Simulation summary

compound	symmetry	case	functional	calculated lowest direct bandgap [eV]	experimental value
PbO	Pmn21, No. 31	+1.5% biaxial strain in the (010) plane, other dimensions held	LDA	1.803	unstrained PbO (P4/nmm): smallest direct gap 2.84 eV (300 K, optical absorption)
AlGa3In2N6	P3m1, No. 156	-	PBE	0.592	-